DFT results

Calculations on Hf2Zr2C3N in R-3m with PET-OMat-S (machine-learned potential) yield a shear modulus (Hill average) of 166.3 GPa, a Young's modulus (Hill average) of 402.0 GPa, an elastic constant C11 of 450.9 GPa, an elastic constant C12 of 118.8 GPa, an elastic constant C13 of 122.9 GPa and an elastic constant C33 of 439.5 GPa. Calculations on Ga2Al2PSb3 in R3m with MACE-MPA-0 (machine-learned potential) yield a shear modulus (Hill average) of 26.58 GPa, a Young's modulus (Hill average) of 68.59 GPa, an elastic constant C11 of 94.06 GPa, an elastic constant C12 of 37.30 GPa, an elastic constant C13 of 30.33 GPa and an elastic constant C33 of 106.3 GPa. Calculations on Li3AuO in Pm-3m with SevenNet-0 (machine-learned potential) yield a shear modulus (Hill average) of 26.14 GPa, a Young's modulus (Hill average) of 68.01 GPa, an elastic constant C11 of 76.52 GPa, an elastic constant C12 of 47.20 GPa, an elastic constant C44 of 38.48 GPa and a Poisson's ratio (Hill average) of 0.301. With PBE+D3, we obtain for TlAlPAs in P3m1 a shear modulus (Hill average) of 28.78 GPa, a Young's modulus (Hill average) of 74.15 GPa, an elastic constant C11 of 97.76 GPa, an elastic constant C12 of 41.28 GPa, an elastic constant C13 of 30.37 GPa and an elastic constant C33 of 126.8 GPa. Calculations on Al2ZrO5 in Cmcm with rigid-ion Morse (force field) yield a shear modulus (Hill average) of 76.11 GPa, a Young's modulus (Hill average) of 202.7 GPa, a Poisson's ratio (Hill average) of 0.331, a longitudinal speed of sound in a polycrystal of 8.509 km/s, a transverse speed of sound in a polycrystal of 4.273 km/s and an elastic Debye temperature of 637.5 K. Experiment gives Ge (Fd-3m) a shear modulus of 54.8 GPa and a Young's modulus of 130 GPa. With CHGNet 0.3.0 (machine-learned potential), we obtain for 4H-Ge a shear modulus (Hill average) of 3.94 GPa, a Young's modulus (Hill average) of 11.54 GPa, an elastic constant C11 of 59.54 GPa, an elastic constant C12 of 52.81 GPa, an elastic constant C13 of 52.02 GPa and an elastic constant C33 of 60.36 GPa. Calculations on TiMnN in I-4m2 with MACE-MPA-0 (machine-learned potential) yield a shear modulus (Hill average) of 81.22 GPa, a Young's modulus (Hill average) of 189.4 GPa, an elastic constant C11 of 279.5 GPa, an elastic constant C12 of 82.79 GPa, an elastic constant C13 of 43.64 GPa and an elastic constant C33 of 90.80 GPa. Calculations on KYS2 in R-3m (on the lattice of KBiS2) with PBE yield a shear modulus (Hill average) of 23.57 GPa, a Young's modulus (Hill average) of 56.95 GPa, an elastic constant C11 of 75.62 GPa, an elastic constant C12 of 17.13 GPa and an elastic constant C13 of 13.22 GPa. With PET-MAD-S 1.6 (machine-learned potential), we obtain for TaNbC2 in C2/m (C2/m order) a shear modulus (Hill average) of 131.4 GPa, a Young's modulus (Hill average) of 333.4 GPa, a highest zone-centre vibration of the computed cell of 616.6 cm⁻¹, an energy relative to the Cm order of 3.014 meV/atom, a Poisson's ratio (Hill average) of 0.269 and a longitudinal speed of sound in a polycrystal of 6.141 km/s. When Ti (P63/mmc) is measured, the shear modulus is 43.8 GPa (293 K, isotropic aggregate), the Young's modulus is 103 GPa (298 K, wire), the C11 is 162.4 GPa (single crystal), the C12 is 90 GPa (α (hcp), single crystal, 298 K), the C13 is 69 GPa (hcp alpha, single crystal, ultrasonic) and the C33 is 181 GPa (hcp alpha, single crystal, ultrasonic). Calculations on hexagonal close-packed Ti with spline MEAM (force field) yield a shear modulus (Hill average) of 47.98 GPa, a Young's modulus (Hill average) of 126.1 GPa, an elastic constant C11 of 175.6 GPa, an elastic constant C12 of 97.03 GPa, an elastic constant C13 of 74.27 GPa and an elastic constant C33 of 176.1 GPa. With PET-OMat-S (machine-learned potential), we obtain for MgCdHg3Se5 in Imm2 a shear modulus (Hill average) of 15.04 GPa, a Young's modulus (Hill average) of 40.37 GPa, a Poisson's ratio (Hill average) of 0.342, a longitudinal speed of sound in a polycrystal of 3.150 km/s, a transverse speed of sound in a polycrystal of 1.544 km/s and an elastic Debye temperature of 166.4 K. With MACE-MPA-0 (machine-learned potential), we obtain for GeSn2SiO8 in Cmm2 a shear modulus (Hill average) of 115.8 GPa, a Young's modulus (Hill average) of 291.1 GPa, a Poisson's ratio (Hill average) of 0.257, a longitudinal speed of sound in a polycrystal of 7.634 km/s, a transverse speed of sound in a polycrystal of 4.367 km/s and an elastic Debye temperature of 657.2 K. With LDA, we obtain for InSbSe2Te in R3m a shear modulus (Hill average) of 15.82 GPa, a Young's modulus (Hill average) of 41.89 GPa, an elastic constant C11 of 83.84 GPa, an elastic constant C12 of 36.89 GPa, an elastic constant C13 of 26.13 GPa and an elastic constant C33 of 40.65 GPa. With PET-OMat-S (machine-learned potential), we obtain for Ni3O2F4 in Pmn21 (remark: not the ground state) a shear modulus (Hill average) of 44.66 GPa, a Young's modulus (Hill average) of 115.8 GPa, a Poisson's ratio (Hill average) of 0.296, a longitudinal speed of sound in a polycrystal of 5.741 km/s, a transverse speed of sound in a polycrystal of 3.091 km/s and an elastic Debye temperature of 459.0 K. Calculations on TiCoNiAl in P4mm with PET-OMat-S (machine-learned potential) yield a shear modulus (Hill average) of 58.12 GPa, a Young's modulus (Hill average) of 155.0 GPa, an elastic constant C11 of 193.2 GPa, an elastic constant C12 of 120.2 GPa, an elastic constant C13 of 143.1 GPa and an elastic constant C33 of 209.7 GPa. Calculations on L12 Pt3Ag in Pm-3m with PET-MAD-S 1.6 (machine-learned potential) yield a shear modulus (Hill average) of 46.34 GPa, a Young's modulus (Hill average) of 128.9 GPa, an elastic constant C11 of 238.7 GPa, an elastic constant C12 of 175.7 GPa, an elastic constant C44 of 60.04 GPa and a Poisson's ratio (Hill average) of 0.391. Calculations on Fe2PtPd9 in P4/mmm with MACE-MPA-0 (machine-learned potential) yield a shear modulus (Hill average) of 71.04 GPa, a Young's modulus (Hill average) of 187.7 GPa, an elastic constant C11 of 229.0 GPa, an elastic constant C12 of 148.9 GPa, an elastic constant C13 of 145.1 GPa and an elastic constant C33 of 234.0 GPa. With rev-vdW-DF2, we obtain for RbSn2AsBr2 in P-6m2 a shear modulus (Hill average) of 12.07 GPa, a Young's modulus (Hill average) of 31.73 GPa, an elastic constant C11 of 36.90 GPa, an elastic constant C12 of 23.00 GPa, an elastic constant C13 of 20.52 GPa and an elastic constant C33 of 58.33 GPa. When Sb2Te3 (R-3m) is measured, the shear modulus is 18 GPa (polycrystal, 300 K, resonant ultrasound) and the Young's modulus is 45 GPa (polycrystal, 300 K, resonant ultrasound). Calculations on Sb2Te3 in Pnma with PBE+D3(BJ) yield a shear modulus (Hill average) of 11.62 GPa, a Young's modulus (Hill average) of 30.66 GPa and a Poisson's ratio (Hill average) of 0.319. Calculations on In2O in Pn-3m with CHGNet 0.3.0 (machine-learned potential) yield a shear modulus (Hill average) of 2.23 GPa, a Young's modulus (Hill average) of 6.58 GPa, an elastic constant C11 of 46.70 GPa, an elastic constant C12 of 44.47 GPa, an elastic constant C44 of 3.53 GPa and a Poisson's ratio (Hill average) of 0.476. Calculations on Li2AgF3 in P63/mcm with PET-MAD-S 1.6 (machine-learned potential) yield a shear modulus (Hill average) of 17.94 GPa, a Young's modulus (Hill average) of 49.28 GPa, an energy relative to the P-3m1 structure of 68.37 meV/atom and a Poisson's ratio (Hill average) of 0.374. With MACE-MPA-0 (machine-learned potential), we obtain for Cu3In2AlO6 in C2/m a shear modulus (Hill average) of 45.85 GPa, a Young's modulus (Hill average) of 123.2 GPa, a Poisson's ratio (Hill average) of 0.343, a longitudinal speed of sound in a polycrystal of 5.747 km/s, a transverse speed of sound in a polycrystal of 2.811 km/s and an elastic Debye temperature of 400.2 K. With PET-OMAD-S+D3(BJ) (machine-learned potential), we obtain for CdI2-type HfSe2 a shear modulus (Hill average) of 32.70 GPa, a Young's modulus (Hill average) of 78.38 GPa, an elastic constant C11 of 109.7 GPa, an elastic constant C12 of 22.42 GPa, an elastic constant C13 of 16.09 GPa and an elastic constant C33 of 71.19 GPa. With Stillinger-Weber (force field), we obtain for CdHgZnSe3 in P3m1 a shear modulus (Hill average) of 24.89 GPa, a Young's modulus (Hill average) of 65.20 GPa, an elastic constant C11 of 100.4 GPa, an elastic constant C12 of 42.22 GPa, an elastic constant C13 of 35.34 GPa and an elastic constant C33 of 89.61 GPa.